Simulation summary

According to r2SCAN+rVV10, GaN₆P₃ in #14 has a cell volume per atom of 10.8 Å³ per atom.
At the HSEsol level, O₉Si₃Sr₂Yb in #15 shows a cell volume per atom of 14.2 Å³ per atom.
At the r2SCAN+rVV10 level, La₂RhSe₆Zn in #14 shows a cell volume per atom of 22.8 Å³ per atom.
At the r2SCAN+U level, FeO in #15 shows a cell volume per atom of 10.5 Å³ per atom. As measured, FeO (R-3m) has a volume of 10.07 Å³/atom (8 K, diffraction).
According to r2SCAN+U, CaF₇NiY in #4 has a cell volume per atom of 12.7 Å³ per atom.
At the r²SCAN level, BeN₄V₃ in #186 shows a cell volume per atom of 8.3 Å³ per atom.
At the r2SCAN+rVV10 level, S₅Sc₂Zn₂ in #12 shows a cell volume per atom of 20.3 Å³ per atom.
According to r²SCAN, MoO₆Sn₃ in #14 has a cell volume per atom of 15.0 Å³ per atom.